{"formula": "NaHS", "case": "(100)-cut slab, about 11 Å thick (on the ordered crystal's own axes), with Ag for the outermost Na", "xc": "HSE06@PBE", "ionization potential (IP) [eV]": 6.50}
{"formula": "beta-Sn₃N₄(0001) surface", "case": "3.5 Å film", "experiment": "Sn3N4 (Fd-3m): ionisation energy = 5.9 eV (film)", "xc": "DFT (r2SCAN)", "ionization potential (IP) [eV]": 6.28}
{"formula": "2H-SnS₂", "sg": "P3̄m1", "case": "atomically thin sheet, 1 layer", "experiment": "SnS2 (P-3m1): ionisation energy = 6.44 eV (single crystal, 300 K, slight surface contamination, possible band bending, XPS)", "xc": "PBE+D3(BJ)", "ionization potential (IP) [eV]": 6.74}
{"formula": "monoclinic Ga₂O₃(100) surface", "case": "6.0 Å film", "xc": "DFT (r2SCAN)", "ionization potential (IP) [eV]": 7.35}
{"formula": "YScN₂(110) surface", "sg": "P4/mmm", "case": "7.1 Å film", "xc": "hybrid DFT (HSE06)", "ionization potential (IP) [eV]": 3.71}
{"formula": "orthorhombic ZnSiN2", "sg": "Pna21", "case": "(100) surface, 5.2 Å film", "xc": "DFT (PBEsol)", "ionization potential (IP) [eV]": 5.61}
{"formula": "AlCl₃", "sg": "C2/m", "case": "atomically thin sheet, 4 layers", "xc": "r²SCAN+D4", "ionization potential (IP) [eV]": 8.15}
{"formula": "AlBN₂(112̄0) surface", "sg": "P3m1", "case": "8.6 Å film", "xc": "DFT (PBE)", "ionization potential (IP) [eV]": 5.18}
{"formula": "Li₃LaCSe(112̄0) surface", "sg": "P3m1", "case": "10.1 Å film", "xc": "HSE06@PBE", "ionization potential (IP) [eV]": 3.25}
{"formula": "diamond cubic Si", "sg": "Fd-3m", "case": "(110) surface, 3.8 Å film, hydrogen-capped", "xc": "HSE06@PBE", "ionization potential (IP) [eV]": 5.52}
{"formula": "Ga2AlP3", "sg": "P3m1", "case": "(11-20) surface, 3.9 Å film", "xc": "HSE06@PBE", "ionization potential (IP) [eV]": 6.22}
{"formula": "rutile TiO₂(100) surface", "sg": "P4₂/mnm", "case": "11.5 Å film", "experiment": "TiO2 (P42/mnm): ionisation energy = 7.36 eV (single crystal, (001) face, photoelectron spectroscopy)", "xc": "hybrid DFT (HSE06)", "ionization potential (IP) [eV]": 8.67}
{"formula": "CdZnO2", "case": "(11-20) film, about 8 Å thick (on the ordered crystal's own axes), with Hg for the outermost Cd", "xc": "DFT (r2SCAN)", "ionization potential (IP) [eV]": 6.30}
{"formula": "B₂NP(112̄0) surface", "sg": "R3m", "case": "5.8 Å film", "xc": "vdW-DF", "ionization potential (IP) [eV]": 5.51}
{"formula": "K₂PtC₂(112̄0) surface", "sg": "P3̄m1", "case": "7.6 Å film", "xc": "DFT-LDA", "ionization potential (IP) [eV]": 2.68}
{"formula": "CdGeCl₆", "sg": "R3", "case": "atomically thin sheet, 2 layers", "xc": "HSE06@PBE", "remark": "doubtful", "ionization potential (IP) [eV]": 8.73}